When a sheet of SnHfO3 (R-3) (1 layer) is calculated with DFT (LDA) (remark: doubtful), the electron effective mass is 2.72 m_e.
When a (110)-oriented aluminium nitride surface (F-43m) (20.1 Å slab) is calculated with HSE06@PBE, the calculated smallest direct gap is 4.179 eV. Experiment gives AlN (F-43m) a smallest direct gap of 5.93 eV (film, spectroscopic ellipsometry).
When a (100)-oriented tetragonal strontium titanium trioxide surface (11.1 Å slab) is calculated with HSE03, the electron affinity is 3.29 eV. In the lab, SrTiO3 (Pm-3m) shows an electron affinity of 3.9 eV.
When O4SnZr (I41/amd) is calculated with DFT-PBE, the formation energy is -2.31 eV/atom.
We ran DFT (r2SCAN) on the (101) surface of PtMn (P4/mmm) (8.9 Å film) (remark: not the ground state) and found that its work function is 4.63 eV.
We ran DFT-PBE on a 2D slab of Al2SSe (remark: doubtful) and found that its electron effective mass is 0.53 m_e.
We ran SevenNet-0 (machine-learned potential) on Al2As4In3P (R3m) and found that its elastic constant C44 is 14.49 GPa, its Poisson's ratio (Hill average) is 0.332, its Vickers hardness (empirical estimate) is 2.909 GPa, its longitudinal speed of sound in a polycrystal is 4.082 km/s, its transverse speed of sound in a polycrystal is 2.047 km/s and its elastic Debye temperature is 229.8 K.
We ran PBE+D3(BJ) on a 2D slab of MoSeTe (R3m) (N = 2 layers) (remark: doubtful) and found that its electron affinity is 4.60 eV.
We ran DFT (r2SCAN) on a Zn-for-In substitution (Zn_In) in InSn (Pm-3m) (1/16 substitution) (remark: doubtful) and found that its density of states within about 0.4 eV of the Fermi level is 0.457 states/eV per atom.
We ran PBE+D3(BJ) on a neutral native S interstitial (S_i) in Ga4SSe2Te (P3m1) (32 atoms per supercell, pure elements as reference) (remark: doubtful) and found that its formation energy is 0.59 eV.
We ran DFT-PBEsol on a film with its surfaces parallel to the (001) planes of CdIn2 (~8 Å thick ({111} of the parent cubic lattice)) (remark: doubtful: the k-mesh, or the interpolation on it, may be too coarse) and found that its density of states within about 0.2 eV of the Fermi level is 0.642 states/eV per atom.
When the (11-20) surface of Y2Sc2Si3 (P-6m2) (4.7 Å film) is calculated with DFT (r2SCAN) (remark: doubtful: it includes the strain energy of another functional's geometry), the surface energy is 1.04 J/m2.